[SevenNet-0 (machine-learned potential)] Na6AsPO8 in P23: atomic volume = 14 Å³ per atom
[PET-OMat-S (machine-learned potential)] rock-salt HfN in Fm-3m, -1.5% biaxial strain in the (001) plane: atomic volume = 11 Å³ per atom; vs experiment: unstrained HfN (Fm-3m): volume 11.53 Å³/atom (diffraction)
[r²SCAN] ordered InTe0.5Se0.5 in P4/mmm, P = 6 GPa: atomic volume = 24 Å³ per atom
[PBE] PdPtSbPb in P3m1: atomic volume = 22 Å³ per atom
[PET-OMat-S+D3(BJ) (machine-learned potential)] ZrPtS4 in C2/m: atomic volume = 20 Å³ per atom
[vdW-DF-C09] LuCuSn in P6_3mc, biaxial ε_∥ = +0.8%, (10-10) plane: atomic volume = 20 Å³ per atom
[PBE] ZrVC2 in R-3m, [11-20] axis strained uniaxially by -2.4%: atomic volume = 11 Å³ per atom
[PBEsol] YHfZr3AlN2 in P3m1, P = 5 GPa: atomic volume = 17 Å³ per atom
[LDA] ordered LiTa0.5Nb0.5O3 in R3, P = 4.5 GPa: atomic volume = 10 Å³ per atom
[PET-OMat-S (machine-learned potential)] MoPt2Si3 in Pmc21, +2% uniaxial strain along [100]: atomic volume = 15 Å³ per atom; vs experiment: unstrained MoPt2Si3 (Pmc21): volume 14.57 Å³/atom (293 K, diffraction)
[CHGNet 0.3.0 (machine-learned potential)] CaPbTi2O6 in Pmm2, -1.5% uniaxial strain along [010]: atomic volume = 14 Å³ per atom
[LDA] Mo2Rh in Fm-3m, P = 3 GPa: atomic volume = 17 Å³ per atom
[PBE] AuCuSn2 in P-31m: atomic volume = 22 Å³ per atom
[PBEsol] MnFeNi6 in P4/mmm, biaxial ε_∥ = +1.5%, (100) plane: atomic volume = 11 Å³ per atom
[PET-OMat-S (machine-learned potential)] Li2PdO2 in Immm, biaxial ε_∥ = +3%, (100) plane: atomic volume = 11 Å³ per atom; vs experiment: unstrained Li2PdO2 (Immm): volume 10.41 Å³/atom (diffraction)
[SCAN] hcp Mg, P = 8 GPa: atomic volume = 19 Å³ per atom; vs experiment: Mg (P63/mmc) at ambient pressure: volume 23.79 Å³/atom (diffraction)
[PBEsol] ordered ZnSe0.5Te0.5 in P-4m2: atomic volume = 25 Å³ per atom
[PBE+U] Na3AgNiO3 in Cc: atomic volume = 15 Å³ per atom
[PW91] Cd in R-3m: atomic volume = 23 Å³ per atom; vs experiment: Cd (P63/mmc): volume 21.59 Å³/atom (diffraction)
[PET-MAD-S 1.6+D3(BJ) (machine-learned potential)] ordered Cd0.4Zn0.6Se0.2Te0.8 in R3m: atomic volume = 29 Å³ per atom
[r²SCAN] Li2BiNbO6 in R3: atomic volume = 11 Å³ per atom
[GFN1-xTB (tight binding)] BiTe in Fm-3m: atomic volume = 31 Å³ per atom; vs experiment: volume 33.85 Å³/atom (diffraction)
[rigid-ion Morse (force field)] ordered Ba0.5Sr0.5O in R-3m, biaxial ε_∥ = -2.4%, (11-20) plane: atomic volume = 18 Å³ per atom
[PET-OMat-S (machine-learned potential)] ordered Ge1.5Si1.5N4 in C2, [001] axis strained uniaxially by -4.5%: atomic volume = 10 Å³ per atom
[Stillinger-Weber (force field)] ordered Zn0.5Cd0.5Te in P-4m2: atomic volume = 31 Å³ per atom
[PBE] TiSiO4 in Cc: atomic volume = 21 Å³ per atom
[PBE] ZrZnP in P-62m, [0001] axis strained uniaxially by +2.4%: atomic volume = 16 Å³ per atom
[PET-MAD-S 1.6 (machine-learned potential)] rocksalt ScN in Fm-3m, [110] axis strained uniaxially by -1.2%: atomic volume = 11 Å³ per atom; vs experiment: unstrained ScN (Fm-3m): volume 11.46 Å³/atom (diffraction)
[PBE] SnGeSi4 in P3m1, [1-100] axis strained uniaxially by +1.5%: atomic volume = 24 Å³ per atom
[optB88-vdW] PbSi3C4 in P3m1: atomic volume = 13 Å³ per atom
[PBEsol] CoAu3Cu2Sn6 in P-3m1: atomic volume = 20 Å³ per atom
[PBEsol] Sc2AsPO8 in I-4m2: atomic volume = 11 Å³ per atom